1. Cu1 Ga3 Li2 (P3m1): r²SCAN average volume per atom 14.2 Å³ per atom
2. Mo5 Ta2 (R-3m): r²SCAN average volume per atom 16.2 Å³ per atom
3. N3 O1 Zr4 (Cmmm): r²SCAN average volume per atom 12.1 Å³ per atom
4. Ag3 Bi1 Se4 (C2/m): r²SCAN+rVV10 average volume per atom 22.7 Å³ per atom
5. Ce2 Ga10 Ni1 (I4/mmm): r²SCAN average volume per atom 18.6 Å³ per atom
6. Ag2In2Te3S (C2): HSE06+D3 average volume per atom 29.9 Å³ per atom
7. KNbS2 (P63/mmc): r²SCANh average volume per atom 20.0 Å³ per atom; vs expt.: volume 19.65 Å³/atom (diffraction)
8. Sc2Si2O7 (P21/c): r²SCAN+rVV10 average volume per atom 11.5 Å³ per atom; vs expt.: Sc2Si2O7 (C2/m): volume 11.47 Å³/atom (diffraction)
9. In4 La1 (Cmmm): r²SCAN average volume per atom 26.9 Å³ per atom
10. Bi2 O9 Te3 (P2_1/c): HSEsol average volume per atom 16.6 Å³ per atom
11. Cu3 Na1 O2 (Ibam): r²SCAN+U average volume per atom 12.8 Å³ per atom
12. cubic diantimony trioxide: HSE06 average volume per atom 19.0 Å³ per atom; vs expt.: volume 17.10 Å³/atom (diffraction)